DFT results

## ordered In2.5Al0.5N2P (P3m1, trigonal)
r2SCAN results
cell volume per atom: 17.7 Å3/atom

## AlGaMgSe2STe (P1, triclinic)
PBEsol results
cell volume per atom: 25.8 Å3/atom

## CClN (Pmmn, orthorhombic), at 1.5 GPa
rVV10 results
cell volume per atom: 17.2 Å3/atom
lab value: CClN (Pmmn) at ambient pressure: volume = 21.63 Å³/atom (diffraction)

## HgTe (P-3m1, trigonal)
r2SCAN+D3(BJ) results
cell volume per atom: 34.3 Å3/atom
lab value: HgTe (F-43m): volume = 33.50 Å³/atom (diffraction)

## MoNb2ZrSi4 (R-3m, rhombohedral)
PET-OMAD-S (machine-learned potential) results
cell volume per atom: 16.7 Å3/atom

## 1T-TaS2 (P-3m1, trigonal)
rev-vdW-DF2 results
cell volume per atom: 19.1 Å3/atom
lab value: TaS2 (Fmm2): volume = 35.06 Å³/atom (diffraction)

## MnPtCuAl (F-43m), spins parallel
r2SCAN results
cell volume per atom: 13.9 Å3/atom

## InTa3Bi5 (P6/mmm), -2% biaxial strain in the (10-10) plane
PBEsol results
cell volume per atom: 27.1 Å3/atom

## GaAuS2 (I-42d, tetragonal)
vdW-DF3-opt2 results
cell volume per atom: 21.3 Å3/atom

## Mn2TaP2 (I4/mmm, tetragonal)
optPBE-vdW results
cell volume per atom: 12.8 Å3/atom

## C8H6N2O2Te4 (P-1, triclinic)
rVV10 results
cell volume per atom: 14.6 Å3/atom

## Zr2CuSb3 (P-4m2, tetragonal), +2% biaxial strain in the (001) plane
r2SCAN+rVV10 results
cell volume per atom: 22.5 Å3/atom
lab value: unstrained Zr2CuSb3 (P-4m2): volume = 22.51 Å³/atom (diffraction)

## Sb3Te4 (R-3m, rhombohedral), at 3 GPa
rev-vdW-DF2 results
cell volume per atom: 30.4 Å3/atom

## HfTa2S2Se4 (P3m1), +4.5% biaxial strain in the (0001) plane
rev-vdW-DF2 results
cell volume per atom: 24.3 Å3/atom

## C6H14N4O4S2 (P-1, triclinic), at 1 GPa
r2SCAN+D4 results
cell volume per atom: 9.3 Å3/atom
lab value: C6H14N4O4S2 (P-1) at ambient pressure: volume = 10.37 Å³/atom (100 K, diffraction)

## TiSrBaS4 (P21/m, monoclinic)
PET-MAD-S 1.6 (machine-learned potential) results
cell volume per atom: 27.3 Å3/atom

## PbSnZn2As2Sb2 (C2, monoclinic)
r2SCAN results
cell volume per atom: 29.1 Å3/atom

## PtCo3Fe3Mn (Pmm2, orthorhombic), +1.6% biaxial strain in the (010) plane
MACE-MPA-0 (machine-learned potential) results
cell volume per atom: 12.5 Å3/atom

## TaZr4C3N2 (R-3m, rhombohedral)
PET-OMAD-S (machine-learned potential) results
cell volume per atom: 12.0 Å3/atom

## InB2Al4N7 (R3m, rhombohedral)
PET-MAD-S 1.6 (machine-learned potential) results
cell volume per atom: 9.8 Å3/atom

## V2MgB6 (P6/mmm, hexagonal)
PET-OMat-S (machine-learned potential) results
cell volume per atom: 8.3 Å3/atom

## Zn2Cu4MnMg (P4/mmm, tetragonal), +3% biaxial strain in the (100) plane
r2SCAN results
cell volume per atom: 13.7 Å3/atom

## Pd2NiSn4 (R-3m), +3% uniaxial strain along [1-100]
PET-OMat-S (machine-learned potential) results
cell volume per atom: 21.0 Å3/atom

## GaB2 (P6/mmm, hexagonal)
LDA results
cell volume per atom: 9.1 Å3/atom

## Sn2AuPdLa (P4/nmm, tetragonal), -0.75% uniaxial strain along [110]
vdW-DF-C09 results
cell volume per atom: 23.1 Å3/atom

## KCN (Cc), at 1.5 GPa
PBEsol+D3(BJ)-ATM results
cell volume per atom: 19.7 Å3/atom

## PdBaAs (P-6m2, hexagonal)
PET-MAD-S 1.6 (machine-learned potential) results
cell volume per atom: 26.2 Å3/atom

## BaLaFeSnO6 (Pc)
HSE06 results
remark: not the ground state
cell volume per atom: 13.1 Å3/atom

## MgLuCu2 (Fm-3m)
LDA results
cell volume per atom: 16.1 Å3/atom

## C28H18N2O2 (P21/c, monoclinic), at 6 GPa
MACE-MPA-0+D3(BJ) (machine-learned potential) results
cell volume per atom: 7.9 Å3/atom
lab value: C28H18N2O2 (P21/c) at ambient pressure: volume = 9.75 Å³/atom (296 K, diffraction)

## C10H4P2S2 (P21/c, monoclinic)
r2SCAN+D3(BJ) results
cell volume per atom: 11.7 Å3/atom

## WO3 (Pm-3m)
MS-B86bl results
cell volume per atom: 14.0 Å3/atom
lab value: WO3 (P21/c): volume = 13.22 Å³/atom (diffraction)